First-principles data

Compound & Space group & System & Theory & Remark & Result & lab value \\
\hline
Al1 As3 B1 In1 (100) surface & Imm2 & film thickness 9.6 Å & LDA & - & work function 4.87 eV & - \\
YSc$_{2}$Al$_{2}$N$_{5}$ & C2/m, #12 & (100) surface plane, 9.2 Å thin film & PBE & - & ionization potential 5.00 eV & - \\
AlBSb$_{2}$ & R3m, #160 & - & r2SCAN+rVV10 & doubtful: it includes the strain energy of another functional's geometry & formation energy 0.27 eV per atom & - \\
Zr$_{2}$Ni$_{2}$In & P4/mbm, #127 & (100) surface plane, 7.1 Å thin film & PBEsol & - & mean distance to the nearest neighbour 2.550 Å; distance between the film's outermost nuclei 5.568 Å; shortest distance between two atoms 2.446 Å & - \\
SnGe$_{3}$ & P6$_{3}$mc, #186 & neutral $\mathrm{V_{Ge}}$ center (next to 4 Ge), 32-atom simulation cell, Sn-rich chemical potentials & SevenNet-0 (machine-learned potential) & - & formation energy 0.69 eV & - \\
Ba3SrMo4O16 & P1 & neutral O vacancy (site 2 of 16), 24-atom cell, from the pure elements & PBE & doubtful: it includes the strain energy of another functional's geometry & formation energy 5.08 eV & - \\
FeCo2 & P-6m2 & (11-20) surface, 3.7 Å film & PBEsol & - & net magnetic moment 2.13 μB per atom & - \\
Fe2SnSi & P-6m2 & - & PET-OMat-S (machine-learned potential) & - & shear modulus (Hill average) 62.41 GPa; Young's modulus (Hill average) 161.7 GPa; elastic constant C11 235.0 GPa; elastic constant C12 114.5 GPa; elastic constant C13 57.42 GPa; elastic constant C33 257.1 GPa & - \\
In$_{4}$NPAs$_{2}$ & R3m, #160 & neutral $\mathrm{V_{In}}$ center (next to 1 N), 32-atom supercell, elemental reference states & MACE-MPA-0 (machine-learned potential) & - & formation energy 3.63 eV & - \\
Au2Cu3 & C2/m & (001) surface, 5.6 Å film & PBEsol & - & density of states within about 0.2 eV of the Fermi level 0.371 states/eV per atom & - \\
V$_{3}$Co & Pm$\bar{3}$n, #223 & $\mathrm{Ga_{Co}}$ center, Ga doping level: 12.5% & PBEsol & - & lattice constant a 4.620 Å; mean distance from the doped site to its 12 nearest neighbours 2.621 Å; change in volume per atom 1.109 % & - \\
TlI & Cmcm & sheet, 2 layers & rev-vdW-DF2 & - & mean distance to the nearest neighbour 3.309 Å; height between the outermost atoms 10.08 Å; mean spacing of the layers 6.474 Å & - \\
calcite CaCO$_{3}$ & R$\bar{3}$c, #167 & $\mathrm{Cl_{O}}$ center, sublattice concentration 1/24 & HSE06@PBE & - & computed gap between filled and empty levels 2.998 eV; net spin moment of the cell 1 μB; largest spin moment on one atom 0.242 μB & - \\
CaN$_{2}$ & I4/mmm, #139 & (100) surface plane, 8.9 Å thin film & PBE+D4 & - & work function 2.51 eV & - \\
cubic GaAs & - & neutral $\mathrm{Ga_{As}}$ center, 32-atom simulation cell, As-rich chemical potentials & PET-OMat-S (machine-learned potential) & - & formation energy 2.53 eV & - \\
cubic Laves phase ZrMo$_{2}$ & - & - & LDA & - & density of states within about 0.4 eV of the Fermi level 0.634 states/eV per atom & - \\
Li$_{5}$TaO$_{5}$ & C2/m, #12 & neutral $\mathrm{Ta_{i}}$ center, calculated in a cell of 33 atoms & r2SCAN & doubtful & net spin moment of the cell 1 μB & - \\
ScInO$_{3}$ & R3c, #161 & - & r2SCAN & - & volume 12.3 Å³ per atom & - \\
Sc3InGa4N8 & P1 & - & PET-MAD-S 1.6 (machine-learned potential) & - & transverse speed of sound in a polycrystal 3.550 km/s; elastic Debye temperature 503.6 K & - \\
stishovite (SiO2) & P42/mnm & (001) surface, 6.7 Å film & r2SCAN+D3(BJ)-ATM & - & ionization potential 7.16 eV & SiO2 (amorphous): ionisation energy 9.4 eV \\
B20 RhGe & P213 & - & PET-OMAD-S (machine-learned potential) & - & volume 14.2 Å³ per atom & RhGe (Pnma): volume 15.01 Å³/atom (diffraction) \\
corundum-type In2O3 & R-3c & - & PBE & - & volume 13.2 Å³ per atom & volume 12.61 Å³/atom (diffraction) \\
Cs$_{2}$HgTeS & Pmc2$_{1}$, #26 & - & PBE & - & computed band gap 1.77 eV & - \\
tetragonal HfO$_{2}$ & - & neutral $\mathrm{V_{Hf}}$ center, biaxially strained by +3% in the (001) plane, cell of 24 atoms & PBEsol & - & net spin moment of the cell 4 μB; largest spin moment on one atom 0.567 μB & - \\